First-principles data

rock-salt IK; HSEsol; electronic permittivity: 2.77; vs experiment: electronic permittivity 2.63 (290 K)
GaP, on the r2SCAN+rVV10 structure; r2SCAN; electronic permittivity: 9.32; vs experiment: electronic permittivity 9.11 (zincblende, 300 K, derived from refractive index data)
rock-salt LiCl [Fm-3m]; PBE+D3; electronic permittivity: 3.03; vs experiment: electronic permittivity 2.75 (NaCl structure, 290 K)
melilite-type Ca2O7Si2Zn; r2SCAN+D3; electronic permittivity: 2.89
α-SeSn [#62]; r2SCAN+rVV10; electronic permittivity: 15.1; vs experiment: electronic permittivity 16 (single crystal, along c, 295 K, far-infrared reflectance)
rock-salt BrLi; r2SCAN0; electronic permittivity: 3.13; vs experiment: electronic permittivity 3.17
AsGa, on the r2SCAN structure; HSE06 (remark: on the structure from r²SCAN); electronic permittivity: 10.8; vs experiment: electronic permittivity 10.89 (cubic)
cubic EuF2; HSEsol; electronic permittivity: 2.48; vs experiment: electronic permittivity 2.42 (fluorite, 80 K)
rock-salt NaF [Fm-3m]; B3LYP; electronic permittivity: 1.77; vs experiment: electronic permittivity 1.7 (from n squared)
layered perovskite Nb2O7Sr2 [#36]; PBEsol; electronic permittivity: 4.83
zinc-blende AlP [F-43m]; PBEsol; electronic permittivity: 8.31; vs experiment: electronic permittivity 7.5 (sphalerite, derived from refractive index measurements)
malayaite (CaO5SiSn); r2SCAN0; electronic permittivity: 2.96
monoclinic Ga2O3, on the r2SCAN structure; r2SCAN with independent particles and r2SCAN's gap; electronic permittivity: 3.74; vs experiment: electronic permittivity 3.61
GdFeO3 [Pnma], on the r2SCAN+rVV10 structure; HSE06 (remark: on the structure from r²SCAN+rVV10); electronic permittivity: 5.11
CdGeP2 chalcopyrite; LDA; electronic permittivity: 13.0; vs experiment: electronic permittivity 9.85 (chalcopyrite)
CaO; BLYP; electronic permittivity: 3.69; vs experiment: electronic permittivity 3.33 (rocksalt)
B1 BaSe; revPBE+D3; electronic permittivity: 5.24; vs experiment: electronic permittivity 4.97 (rock-salt)
BiSbTeSe2 [R3m]; revPBE+D3; electronic permittivity: 33.8; vs experiment: BiSbTeSe2 (alloy, R-3m): electronic permittivity 35 (in the basal plane, infrared reflectance and interference fringes)
MgO [Fm-3m]; PBE0; electronic permittivity: 2.95; vs experiment: electronic permittivity 2.95 (square of refractive index)
K2CrO4 [Pnma]; PBE; electronic permittivity: 2.68
Ge, on the r2SCAN+D4 structure; r2SCAN; electronic permittivity: 17.0; vs experiment: electronic permittivity 16 (cubic)
B3Ca4GdO10 [#8]; revPBE+D3; electronic permittivity: 3.23
baryte (BaO4S); HSE06+D3; electronic permittivity: 2.69
trigonal Se [#154]; RPBE (remark: it relaxed far from the starting structure); electronic permittivity: 3.60; vs experiment: electronic permittivity 7 (gray (trigonal), in the basal plane, high frequency)